DFT results

* KNaMg2Bi2 [P4mm]: DFT (r2SCAN) isotropic average of the lattice thermal conductivity tensor at 300 K 1.363 W/(m·K), in-plane (⊥ c) lattice thermal conductivity at 300 K 1.817 W/(m·K), c-axis lattice thermal conductivity at 300 K 0.456 W/(m·K), isotopically pure lattice thermal conductivity κ_pure at 300 K, averaged over x, y and z 1.390 W/(m·K)
* KGeH3 [R3m]: DFT (r2SCAN) atomic volume 17.1 Å^3/atom
* strontium copper oxide (Sr2CuO3) [Immm], uniaxial strain ∥ [001]: +1%: hybrid DFT (HSE06) mean density of states in a window of roughly ±0.2 eV centred on EF 0.089 states/eV per atom, strain-induced change in total energy 0.709 meV per atom, longitudinal stress in uniaxial tension (+) or compression (−) 1.562 GPa
* magnesium zinc sulfide (MgZnS2) [I-42d], uniaxial strain ∥ [110]: +2%: hybrid DFT (HSE06) average lateral strain -0.666 %
* hafnium zirconium ruthenium nitride (HfZr2RuN4) [I4/mmm]: DFT (PBEsol) mean density of states in a window of roughly ±0.2 eV centred on EF 0.362 states/eV per atom
* barium strontium antimonide (Ba2SrSb2) [P-3m1]: PET-MAD-S 1.6 (machine-learned potential) (remark: without LO-TO splitting) highest-frequency Γ mode without LO–TO splitting 125 1/cm
* HfCo2Ag intermetallic [P4/mmm]: BLYP mean density of states in a window of roughly ±0.2 eV centred on EF 0.860 states/eV per atom, mean Fermi velocity ⟨vF⟩ 1.896 10⁵ m/s, spin polarization P close to the Fermi level -87.48 %, max. atomic spin moment ms 0.533 Bohr magnetons
* calcium cadmium selenide (CaCdSe2) [R-3m]: hybrid DFT (HSE06) calculated minimum direct band gap 2.616 eV
* Sr2MgCu intermetallic [Cmmm]: DFT (PBEsol) mean density of states in a window of roughly ±0.4 eV centred on EF 0.814 states/eV per atom, maximum phonon frequency at Γ (simulation cell) 168.4 1/cm
* zinc-blende AlSb, (110) plane strained biaxially by +0.75%: DFT (r2SCAN) (remark: without LO-TO splitting) highest-frequency Γ mode without LO–TO splitting 312 1/cm; vs measured: unstrained AlSb (F-43m): highest zone-centre phonon 319 cm⁻¹ (infrared reststrahlen reflectivity)
* TaW2Ti intermetallic [Pm]: PBEsol+DMFT max. long-lived d moment (PM state) 0.188 Bohr magnetons, maximum equal-time d-shell moment 1.603 Bohr magnetons, mass enhancement m*/m 1.081
* TiHfGe2C4 [P3m1]: hybrid DFT (HSE06) CBM effective mass 0.71 m_0